First-principles data

PbFI (space group P4/nmm) by hybrid DFT (HSE06) => computed direct band gap 3.204 eV
alpha′-Ga2S3 (space group Cc), +2.4% (001) biaxial strain, out-of-plane dimension fixed by DD-RSH-CAM => computed direct band gap 3.506 eV; vs experiment: unstrained Ga2S3 (monoclinic, Cc): band gap 3.05 eV (single crystal, 300 K, thermoreflectance)
LaH2I (space group P-3m1), under +5.4% shear between [11-20] and [0001] by HSE06+D3 => computed direct band gap 3.480 eV, E_strain 0.783 meV/atom, τ 0.216 GPa
CuPS3 (space group P42/mnm) by DD-r²SCANH => computed direct band gap 2.558 eV; vs experiment: band gap 2.2 eV (298 K, UV-vis diffuse reflectance)
MgZnO2 (space group I41/amd), -0.75% biaxial strain in the (001) plane by DSH => computed direct band gap 5.825 eV; vs experiment: MgZnO2 (alloy, P63mc): band gap 4.5 eV (film)
Al3PSb2 (space group I-4m2), -3% biaxial strain in the (001) plane by DFT (LDA) => computed direct band gap 0.705 eV
CsPbI3 (space group R-3c) by DD-RSH-CAM => computed direct band gap 2.599 eV
Rb2SeCl6 (space group Fm-3m) by HSEsol => computed direct band gap 3.575 eV